Simulation summary

DFT-LDA predicts that Sn₂SSe in Pmn2₁, No. 31 has a volume per atom of 24 A^3/atom. PET-OMat-S (machine-learned potential) gives Ge2SSe in P4/mmm a volume per atom of 22 A^3/atom. GGA-PBEsol gives In₂PAs in P-4m2, No. 115 a length of lattice vector a of 4.226 Å, a c of 5.963 Å, a D_calc of 5.233 g/cc, an average distance from each atom to its closest neighbor of 2.572 Å, a shortest As–neighbor distance in the first coordination shell of 2.614 Å and a maximum first-shell bond length around arsenic of 2.614 Å. In experiments on CoSi2 (CaF2 structure, Fm-3m) at ambient pressure, a = 5.356 Å (298 K). In experiments on CoSi2 (cubic, Fm-3m) at ambient pressure, the density is 4.94 g/cm³ (theoretical density). GGA-PBE gives fluorite-type CoSi₂ (under 6 GPa) a length of lattice vector a of 5.304 Å, a D_calc of 5.123 g/cc, an average distance from each atom to its closest neighbor of 2.297 Å, a shortest Si–neighbor distance in the first coordination shell of 2.297 Å, a maximum first-shell bond length around silicon of 2.297 Å and a change in cell volume of -3.072 %. GGA-PBEsol predicts that AgLi₄F₅ in I4/mmm, No. 139 has an effective mass of electrons of 0.89 m₀. Experimentally, unstrained Cu2As2O7 (C2/c) has a volume of 12.40 Å³/atom (293 K, diffraction). SevenNet-l3i5 (machine-learned potential) predicts that Cu2As2O7 in C2 (+1% biaxial strain in the (100) plane) (remark: not the ground state) has a volume per atom of 13 A^3/atom. LAK gives PbGe in P6₃mc, No. 186 ((11-20) in-plane biaxial strain of +1.5%) a volume per atom of 35 A^3/atom. MACE-MPA-0 (machine-learned potential) predicts that SrIn2As2 in P63/mmc (-3.6% uniaxial strain along [11-20], other dimensions held) (remark: without LO-TO splitting) has a highest-frequency Γ mode without LO–TO splitting of 196 cm-1. Measurements on Al2Cu (I4/mcm) find a formation enthalpy of -9.75 kcal/mol (298 K). MACE-MPA-0 (machine-learned potential) gives Al₂Cu in Cmcm, No. 63 a ΔH_f of -0.1 eV/atom. GGA-PBEsol predicts that Zr₂HfN₃ in P-3m1, No. 164 ((0001) in-plane biaxial strain of -1%) has a length of lattice vector a of 3.169 Å, a c of 7.944 Å, a D_calc of 9.686 g/cc, an average distance from each atom to its closest neighbor of 2.243 Å, a shortest N–neighbor distance in the first coordination shell of 2.228 Å and a maximum first-shell bond length around nitrogen of 2.290 Å. PET-MAD-S 1.6 (machine-learned potential) gives GeSn₄SeTe₄ in I4mm, No. 107 a ΔH_f of -0.2 eV/atom. GGA-PBEsol gives MgZn2Te3 in Imm2 (+3% biaxial strain in the (001) plane, other dimensions held) (remark: doubtful) an ε_∞ (isotropic average) of 7.837 and a directionally averaged long-wavelength refractive index of 2.800. GGA-PBEsol predicts that NiPtSi₂ in Pmn2₁, No. 31 (+1.2% strain applied along the [100] axis) has a mean density of states in a window of roughly ±0.2 eV centred on E_F of 0.263 states/eV per atom, a ΔE vs. the undeformed cell of 0.819 meV per atom and a uniaxial stress (+ tensile, − compressive) of 1.803 GPa. GGA-PBEsol gives Hf2ZrSnO8 in Pmm2 a ΔH_f of -3.0 eV/atom. DFT-LDA gives PtCu3As2 in P-4m2 (+1.5% shear strain between [001] and [110]) a calculated band gap of 0.0 eV. r²SCAN predicts that ZrHf₂GeO₈ in P2/m, No. 10 (-1.5% equibiaxial strain in (001), other strain components zero) has an average distance from each atom to its closest neighbor of 1.980 Å, a shortest Zr–neighbor distance in the first coordination shell of 2.063 Å and a maximum first-shell bond length around zirconium of 2.092 Å.